{"compound": "Cl₂K", "space_group": "C2/m", "system": "(0 1 0) surface, film thickness 4.3 Å", "method": "HSE12", "ionization potential (IP) [eV]": 7.40}
{"compound": "BaSb₂Zn₂", "space_group": "Pnma", "system": "(0 1 0) surface, film thickness 4.5 Å", "method": "DFT (PBEsol)", "ionization potential (IP) [eV]": 4.17}
{"compound": "BaS₂", "space_group": "C2/c", "system": "(0 1 0) surface, film thickness 9.4 Å", "method": "rev-vdW-DF2", "ionization potential (IP) [eV]": 4.58}
{"compound": "P₂SrZn₂", "space_group": "I4/mmm", "system": "(1 0 1) surface, film thickness 11.2 Å", "experiment": "P2SrZn2 (P-3m1): ionisation energy 5 eV (powder, photoelectron yield spectroscopy)", "method": "PBEsol+U", "ionization potential (IP) [eV]": 4.79}
{"compound": "TlF", "system": "(010) film, about 9 Å thick", "method": "rVV10", "ionization potential (IP) [eV]": 5.63}
{"compound": "Ca₂SnTe₃", "space_group": "P3̄m1", "system": "(101̄0) surface, film thickness 11.6 Å", "method": "optB86b-vdW", "ionization potential (IP) [eV]": 3.88}
{"compound": "InMoO₄", "space_group": "P2₁/c", "system": "(0 0 1) surface, film thickness 3.6 Å", "method": "PBEsol+SOC", "ionization potential (IP) [eV]": 4.89}
{"compound": "Br₆CdMn₂", "space_group": "P3̄1m", "system": "nanosheet, 1 layer thick", "method": "LAK", "ionization potential (IP) [eV]": 6.73}
{"compound": "AgGaO2", "space_group": "Pna21", "system": "(100) surface, 13.6 Å film", "method": "SCAN+rVV10", "ionization potential (IP) [eV]": 5.73}
{"compound": "Ga₆SeTe₅", "system": "nanosheet", "method": "HISS", "remark": "doubtful", "ionization potential (IP) [eV]": 5.78}
{"compound": "FInO₃Se", "space_group": "P2₁/m", "system": "(0 1 0) surface, film thickness 10.2 Å", "method": "TM", "ionization potential (IP) [eV]": 6.96}
{"compound": "CuC₄N₂H₄Cl₂", "system": "neutral Cl vacancy defect (Vac_Cl) in a sheet, calculated in a cell of 26 atoms", "method": "PBEsol+SOC", "remark": "doubtful", "ionization potential (IP) [eV]": 4.13}